Calculations on monoclinic In₄GaAl₃N₈ (#8) (+1% biaxial (001) strain at constant perpendicular cell length) with PBE yield a hole effective mass (harmonic mean over directions) of 0.365 m₀, an E(ε) − E(0) of 2.656 meV per atom and a mean in-plane stress σ∥ (positive = tensile) of 3.310 GPa.

Calculations on rhombohedral Au₄C₃ (#166) with PET-OMat-S (machine-learned potential) (remark: doubtful: it relaxed to a cell whose proportions differ from the given one's by over 8%) yield a lowest optical-branch frequency at the BZ center (negative for an imaginary mode) of -63.48 1/cm.

With PBE, we obtain for CaMnBi2 (I-4m2) (+3% uniaxial strain along [100]) a largest single-site spin moment (m_max) of 3.988 Bohr magnetons. In experiments on unstrained CaMnBi2 (P4/nmm), the ordered moment is 3.73 μB (for Mn, 10 K, neutron powder diffraction).

Calculations on monoclinic SnSi₃O₈ (#10) (under uniaxial strain of +0.75% in the [001] direction) with PBEsol yield an average volume per atom of 8.9 Å3/atom.

Calculations on CuNiF4 (Cmmm) with SevenNet-0 (machine-learned potential) yield an average volume per atom of 11.6 Å3/atom.

With r²SCAN, we obtain for ZrSiO4 (I41/amd) (+1.5% biaxial strain in the (100) plane) a lattice parameter c of 6.086 Å, a D_calc of 4.528 g cm⁻³, an average distance from each atom to its closest neighbor of 1.716 Å, a shortest O–neighbor distance in the first coordination shell of 1.634 Å, a maximum distance from O to its first-shell neighbors of 1.636 Å and an out-of-plane strain ε⊥ for the (100) orientation of -0.775 %. When unstrained ZrSiO4 (zircon, I41/amd) is measured, a = 6.604, c = 6.006 Å (natural, annealed 1 h at 1100 C in borate flux, X-ray powder diffraction) and the density is 4.68 g/cm³ (298 K, approximate).

Calculations on monoclinic InGa₅Se₄S₂ (#8) (+2.4% biaxial strain parallel to (100)) with PBE+D3(BJ) yield an electron band mass of 0.12 m₀.

With PBE, we obtain for alpha-HFeO₂ (+2% biaxial strain parallel to (010)) an electron band mass of 2.40 m₀.

Calculations on zinc-blende CdTe (F-43m) (-1.2% uniaxial strain along [111]) with PET-OMAD-S (machine-learned potential) yield an average volume per atom of 34.1 Å3/atom. Measurements on unstrained CdTe (F-43m) find a volume of 34.01 Å³/atom (diffraction).

Calculations on cubic GeSi₇ (#215) (-2.4% biaxial strain parallel to (001)) with HSE06 yield a calculated lowest direct bandgap of 0.919 eV.

With GFN1-xTB (tight binding), we obtain for rhombohedral GeSi₉ (#160) a lowest optical-branch frequency at the BZ center (negative for an imaginary mode) of 60.79 1/cm.

Calculations on tetragonal PZT 50/50 (#123) with PBE (remark: doubtful) yield an electron band mass of 0.80 m₀.

Calculations on hexagonal CaLi₉Co₂ (#191) with PBEsol yield a ΔEf of 0.28 eV per atom.

Calculations on CuCdS2 (P-4m2) (at 4 GPa) with RPBE yield a DOS near EF (about ±0.2 eV) of 0.786 states/eV per atom and a ⟨vF⟩ of 2.919 10⁵ m/s.

Calculations on orthorhombic InAlN₂ (#31) with PBE yield a calculated lowest direct bandgap of 0.982 eV. In experiments on Al0.5In0.5N (alloy, wurtzite, P63mc), the optical gap is 2.56 eV (film, sputtered on sapphire, degenerate n-type 10^20-10^21 cm-3, Burstein-Moss shifted).

Calculations on rhombohedral SnPbSSe (#160) with LDA yield a modulus of rigidity (Hill average) of 36.08 GPa, a Young's modulus (Voigt–Reuss–Hill average) of 90.53 GPa, an elastic tensor component C11 of 106.9 GPa, an elastic tensor component C12 of 30.96 GPa, an elastic tensor component C13 of 46.68 GPa and an elastic tensor component C33 of 90.70 GPa.

With PBEsol, we obtain for orthorhombic Ti₂N₂Se (#36) (remark: doubtful) a hole effective mass (harmonic mean over directions) of 0.854 m₀.

Calculations on monoclinic Na₄FeO₃ (#9) (under uniaxial strain of +2% in the [001] direction) with PBEsol (remark: doubtful) yield a hole effective mass (harmonic mean over directions) of 2.487 m₀.

Calculations on Al2AsSb (P3m1) (-3% biaxial strain in the (0001) plane) with PBEsol yield an a of 4.051 Å, a lattice parameter c of 6.996 Å, a D_calc of 4.186 g cm⁻³, an average distance from each atom to its closest neighbor of 2.493 Å, a shortest Sb–neighbor distance in the first coordination shell of 2.576 Å and a maximum distance from Sb to its first-shell neighbors of 2.657 Å.

With GW (G0W0@PBE), we obtain for Al2InN3 (P-3m1) (+2% biaxial strain in the (0001) plane) a calculated bandgap of 2.92 eV.

Calculations on cubic selenium (#221) (+2.4% biaxial strain parallel to (001)) with PBEsol (remark: doubtful) yield a ⟨vF⟩ of 15.31 10⁵ m/s and an E(ε) − E(0) of 13.49 meV per atom.

Calculations on rhombohedral SnBiSbTe₄ (#160) with LDA (remark: doubtful: it includes the strain energy of another functional's geometry) yield a ΔEf of -0.14 eV per atom.

Calculations on orthorhombic LiCo₂O₄ (#74) with PET-OMat-S (machine-learned potential) (remark: not the ground state) yield an average volume per atom of 9.4 Å3/atom.

With PBE, we obtain for PtPdSi (F-43m) an average volume per atom of 15.7 Å3/atom.